Calculated properties

rVV10 run on GeSb2Te4 in R3m finished: average volume per atom = 33 Å3/atom
PBEsol run on Au4BaGa in No. 191 finished: average volume per atom = 23 Å3/atom
PET-OMAD-S+D3(BJ) (machine-learned potential) run on CdPSe3 in No. 148 finished: average volume per atom = 22 Å3/atom
optB88-vdW run on Mo2NbSe8Ta in No. 25 finished: average volume per atom = 22 Å3/atom
PBE run on β-trisilicon tetranitride finished: average volume per atom = 11 Å3/atom; vs measured: volume 10.39 Å³/atom (150 K, diffraction)
Stillinger-Weber (force field) run on wurtzite zinc telluride in No. 186 finished: average volume per atom = 28 Å3/atom; vs measured: volume 27.59 Å³/atom (diffraction)
PBEsol run on MgGaN in P4/nmm finished: average volume per atom = 12 Å3/atom
PET-MAD-S 1.6 (machine-learned potential) run on Ga3N10Sc6Y in No. 6 finished: average volume per atom = 11 Å3/atom